When Ru2NiGe2Si [P3m1] is calculated with GGA-PBEsol, the volume is 12.9 Å³/atom.
We ran HSEsol on hexagonal LiAu2CuSe2 [#187] and found that its calculated band gap is 0.00 eV.
When tetragonal Sr6GeN2S [#123] is calculated with PET-MAD-S 1.6 (machine-learned potential), the volume is 26.4 Å³/atom.
We ran SevenNet-l3i5 (machine-learned potential) on HfTaC2 [P4/mmm] (on the lattice of TiTaC2) and found that its elastic constant C44 is 155.2 GPa, its Poisson's ratio (Hill average) is 0.283, its longitudinal speed of sound in a polycrystal is 6.878 km/s, its transverse speed of sound in a polycrystal is 3.782 km/s and its elastic Debye temperature is 568.5 K.
When cubic NiS [#225] (-0.5% biaxial strain in the (001) plane) is calculated with revPBE, the density of states at the Fermi level is 0.723 states/eV per atom, the mean Fermi velocity is 6.413 10⁵ m/s, the energy relative to the unstrained cell is 0.389 meV/atom and the mean in-plane stress, positive in tension is -1.362 GPa.
When unstrained NiZn (β1, tetragonal AuCu type, P4/mmm) is measured, a = 2.76, c = 3.22 Å. When β1-NiZn [P4/mmm] (+1.5% uniaxial strain along [100]) is calculated with GGA-PBEsol, the lattice constant c is 3.180 Å, the density is 8.933 g/cm³, the mean distance to the nearest neighbour is 2.481 Å, the shortest distance from Ni to its first shell of neighbours is 2.481 Å, the longest distance from Ni to its first shell of neighbours is 2.709 Å and the mean transverse strain is -0.584 %.
When BaTiO3 (Amm2) is measured, the volume is 12.85 Å³/atom (diffraction). We ran rev-vdW-DF2 on orthorhombic BaTiO3 and found that its volume is 13.3 Å³/atom.
When monoclinic GeSi2O6 [#5] (+1% uniaxial strain along [100]) is calculated with rigid-ion Morse (force field), the energy relative to the unstrained cell is 0.242 meV/atom and the uniaxial stress, positive in tension is 0.571 GPa.
When GaSb [Cmcm] (on the lattice of InSb) is calculated with GGA-PBEsol, the density of states within about 0.4 eV of the Fermi level is 0.481 states/eV per atom.
When PAsO4 [Cmcm] is calculated with r2SCAN+D3(BJ)-ATM, the lowest optical phonon at the zone centre (negative if imaginary) is -299.6 cm⁻¹.
We ran GGA-PBEsol on tetragonal NaLaAu4O8 [#82] and found that its volume is 13.4 Å³/atom.
When orthorhombic Sc2PI [#69] (at 3 GPa) is calculated with GGA-PBEsol, the volume is 20.6 Å³/atom.
When Si2GeSn [R3m] (+0.8% uniaxial strain along [1-100]) is calculated with r²SCAN (remark: doubtful: differences from other cells or methods may come from unequal k-meshes, smearings or other settings; without LO-TO splitting), the highest zone-center phonon frequency is 388 cm-1.
Measurements on FePt3 (Pm-3m) find an ordered moment of 3.3 μB (Cu3Au type, for Fe, 0 K, saturation moment). When isoferroplatinum (FePt3) is calculated with AM05 (remark: not the ground state), the density of states within about 0.2 eV of the Fermi level is 1.099 states/eV per atom, the mean Fermi velocity is 3.180 10⁵ m/s, the spin polarisation near the Fermi level is -38.02 % and the largest spin moment on one atom is 3.255 μB.
When ilmenite-type MnNiO3 [R-3] (-0.8% biaxial strain in the (11-20) plane) is calculated with PBE+U (remark: doubtful), the mean electron effective mass is 2.57 m_e.
When ZrTiO4 [Cmmm] (+3% shear strain between [100] and [010]) is calculated with GGA-PBEsol, the lowest optical phonon at the zone centre (negative if imaginary) is -166.1 cm⁻¹.